- Al2InN3 (P3m1, trigonal), +1.5% [0001] uniaxial strain: HSE06 theoretical smallest direct gap 2.169 eV
- RbCsGeBr4 (I4mm, tetragonal), under biaxial strain of -1% in the (110) plane: evGW0@r²SCAN theoretical smallest direct gap 2.386 eV
- B2AsSb (P-4m2, tetragonal), -0.75% [001] uniaxial strain: HSE06 theoretical smallest direct gap 1.463 eV
- Zn3MgS4 (P3m1, trigonal): HSE06 theoretical smallest direct gap 3.520 eV [experimental value: Zn0.75Mg0.25S (alloy, P63mc): band gap 3.95 eV (film, 300 K, optical transmission)]
- SrC2 (P42/mnm, tetragonal): DD-PBE0 theoretical smallest direct gap 4.645 eV
- Mg2SeTe (I-42d, tetragonal), at p = 6 GPa: HSE06 theoretical smallest direct gap 3.565 eV
- AlNaSbH (P63mc, hexagonal): evGW0@r²SCAN theoretical smallest direct gap 3.405 eV
- Zn7CaO8 (P3m1, trigonal): PBEsol+U theoretical smallest direct gap 1.420 eV
- SnSe2O6 (P21/c, monoclinic), under biaxial strain of -2.4% in the (100) plane: r2SCAN theoretical smallest direct gap 4.315 eV
- In5P4As (R3m): HSE06 theoretical smallest direct gap 1.047 eV
- Pt3TiZr2GeSi2 (Imm2, orthorhombic), shear strain of +0.75% between the [010] and [001] directions: PBE0 theoretical smallest direct gap 2.562 eV
- SnKH (Ama2, orthorhombic), under biaxial strain of -2% in the (001) plane: N12-SX theoretical smallest direct gap 0.920 eV
- LiNaTeO4 (I-4, tetragonal), +1.6% [110] uniaxial strain: HSE06 theoretical smallest direct gap 5.026 eV, energy relative to the unstrained cell 0.308 meV/atom, uniaxial stress, positive in tension 0.380 GPa
- SnGe2O6 (P-31m, trigonal): r2SCAN theoretical smallest direct gap 2.382 eV
- Sn3TiS3Se5 (P3m1, trigonal), +0.8% [1-100] uniaxial strain: HISS (remark: doubtful: the cells may differ in a second way, such as a distortion that only some of them made, so their differences needn't come from the stated change) theoretical smallest direct gap 1.422 eV
- CuBiOS (P4/nmm, tetragonal): HSE06 theoretical smallest direct gap 1.579 eV [experimental value: band gap 1.07 eV (powder, infrared diffuse reflectance)]
- TiZr2GeO8 (C222, orthorhombic): r2SCAN theoretical smallest direct gap 3.384 eV
- LiZnPO4 (I-4), -1% uniaxial strain along [100]: DD-r²SCANH theoretical smallest direct gap 9.604 eV
- Al3B2As5 (R3m), +2.4% biaxial strain in the (10-10) plane: PBEsol+SOC theoretical smallest direct gap 0.308 eV
- Sn2LiNaBr6 (R3, rhombohedral): HSE06 theoretical smallest direct gap 3.695 eV
- PdRb2C2 (P-3m1, trigonal): LDA theoretical smallest direct gap 1.507 eV [experimental value: smallest direct gap 2.77 eV (powder, diffuse reflectance)]
- MgB2GeO6 (R-3), +4.5% biaxial strain in the (11-20) plane, other dimensions held: r²SCAN+rVV10 theoretical smallest direct gap 4.758 eV
- InAl2Se3 (C2/m): LDA theoretical smallest direct gap 1.409 eV
- scheelite WCaO4, under biaxial strain of +0.75% in the (001) plane: RS-DDH theoretical smallest direct gap 6.706 eV